DFT results

monoclinic chromic chloride
functional: r²SCAN-L
average volume per atom: 23.1 Å^3/atom
lab value: CrCl3 (P3212): volume 22.60 Å³/atom (diffraction)

Heusler Ru2MnGe
functional: revPBE+D3
average volume per atom: 13.0 Å^3/atom

tetragonal barium dicarbide (I4/mmm)
functional: r2SCAN meta-GGA
average volume per atom: 23.1 Å^3/atom

rock-salt thorium nitride (Fm-3m)
functional: PET-OMat (a learned potential that was trained on PBE), at its own relaxed structure and not DFT's
average volume per atom: 17.3 Å^3/atom
lab value: volume 17.01 Å³/atom (diffraction)